formula; space group; case; functional; remark; volume [Å³/atom]; experiment
tetragonal BaFe2P2; I4/mmm; -; PBEsol; -; 17.2; volume = 18.35 Å³/atom (diffraction)
rhombohedral Zn4C3; R-3m; -; PET-OMAD-S (machine-learned potential); -; 12.0; -
orthorhombic ZrNb3Si4; Pmm2; -; LDA; -; 15.8; -
rhombohedral InCrO3; R3c; biaxially strained by -2% in the (11-20) plane; PBE; -; 11.0; -
rhombohedral Li2ZrTeO6; R3; biaxially strained by -1.6% in the (0001) plane; LDA+SOC; -; 10.2; unstrained Li2ZrTeO6 (R3): volume = 10.69 Å³/atom (diffraction)
orthorhombic ZrCoSi4; Amm2; -; PET-OMat-S (machine-learned potential); -; 14.3; -
Zr2SC MAX phase; P63/mmc; -; PBEsol; -; 15.0; volume = 15.12 Å³/atom (diffraction)
klockmannite copper(II) selenide; -; biaxially strained by +3% in the (0001) plane; r2SCAN; -; 21.0; unstrained CuSe (P63/mmc): volume = 19.31 Å³/atom (diffraction)
β-hafnium; -; -; PBE; -; 22.2; Hf (P63/mmc): volume = 22.35 Å³/atom (diffraction)
orthorhombic ScBP2; Amm2; pressure: 12 GPa; PET-OMAD-S (machine-learned potential); -; 13.6; -
SnGeCO; P3m1; -; LDA; -; 13.7; -
Na2CoGaO4; P-3m1; at 20 GPa; PBE; -; 9.1; -
Pb2BiTaO6; P4/mmm; at 3 GPa; CHGNet 0.3.0 (machine-learned potential); -; 15.2; -
In8AsPSb6; Imm2; -0.75% uniaxial strain along [100]; r2SCAN; -; 33.0; -
tetragonal HgCaSTe; P4/mmm; pressure: 1.5 GPa; PBE; -; 26.6; -
monoclinic Co7Cu; C2/m; ε_[001] = +1%, uniaxial; MEAM (force field); -; 11.3; -
monoclinic AlB2N2P; Cm; -; revPBE+D3(BJ); -; 11.0; -
Ca2ScTaO6; I4/m; -; PET-OMat-S (machine-learned potential); -; 12.7; -
α-cristobalite GeO2; P41212; -; r2SCAN; -; 14.7; GeO2 (P42/mnm): volume = 9.22 Å³/atom (diffraction)
Ag3Sb; Pmm2; +1.6% uniaxial strain along [100]; SevenNet-l3i5 (machine-learned potential); doubtful: it relaxed to a cell whose proportions differ from the given one's by over 8%; 20.4; unstrained Ag3Sb (Pmm2): volume = 18.93 Å³/atom (diffraction)
monoclinic InCu7O4; C2/m; biaxially strained by -3% in the (100) plane; MACE-MPA-0 (machine-learned potential); -; 14.2; -
monoclinic AlGa3N2Sb2; Cm; -; rev-vdW-DF2; -; 18.7; -
tetragonal AlPb2NbO6; I4mm; Amm2 site ordering, fraction of unlike pairs = 100%; r2SCAN; -; 12.1; -
tetragonal Ba2ZrTiO6; P4/mmm; biaxially strained by +1% in the (001) plane; SevenNet-0 (machine-learned potential); -; 14.4; -